GAM predicts that ScSF (No. 129) (on the lattice of YSF) has a frequency of the lowest Γ-point optical mode (negative values denote imaginary frequencies) of -77.15 cm-1. SevenNet-l3i5 (machine-learned potential) gives C40 CrSi₂ (No. 180) a frequency of the lowest Γ-point optical mode (negative values denote imaginary frequencies) of 121.2 cm-1. rVV10 gives Ba2ICl3 (Cm) an average volume per atom of 34.8 Å^3/atom. sX-LDA predicts that ordered Ga₀.₂₅Al₀.₇₅N (No. 115) (-3.6% biaxial strain in the (001) plane) has a calculated energy band gap of 3.98 eV. Experimentally, Ga0.25Al0.75N (alloy, wurtzite, P63mc) has a band gap of 5.25 eV (film, 300 K, deep-UV photoluminescence). PBEsol predicts that Zn₆S₂SeTe₃ (No. 156) (remark: doubtful: the gap is so narrow that the bands may be inverted) has an electron effective mass m* of 0.10 m_0. PBEsol gives scheelite-type SrMoO₄ (+1.5% biaxial strain in the (001) plane) a frequency of the lowest Γ-point optical mode (negative values denote imaginary frequencies) of 95.86 cm-1, a mean electronic dielectric constant ε∞ of 3.707, a long-wavelength index of refraction (isotropic average) of 1.925 and a birefringence Δn (ne − no) of 0.003. As measured, unstrained SrMoO4 (I41/a) has a refractive index of 1.91 (at 589 nm). LDA predicts that CaTaO3 (P4/mbm) has a ΘD (elastic) of 486.8 K. PET-OMat-S (machine-learned potential) gives La3LuO6 (P3m1) (+3.6% uniaxial strain along [0001], other dimensions held) a strain energy of 7.832 meV atom⁻¹ and a uniaxial stress (tension positive) of 4.374 GPa. HISS predicts that ordered Hf₀.₅Zr₀.₅Pd (No. 47) has an average volume per atom of 18.5 Å^3/atom. r2SCAN predicts that Rb₂MgGeO₄ (No. 82) has a ΔHf of -2.18 eV atom⁻¹. LDA predicts that PtSi (No. 129) has a density of states within about 0.2 eV of the Fermi energy of 0.128 states/eV per atom. PBEsol gives CaGeO₃ (No. 148) an average volume per atom of 11.6 Å^3/atom. In the lab, CaGeO3 (Pnma) shows a volume of 10.32 Å³/atom (diffraction).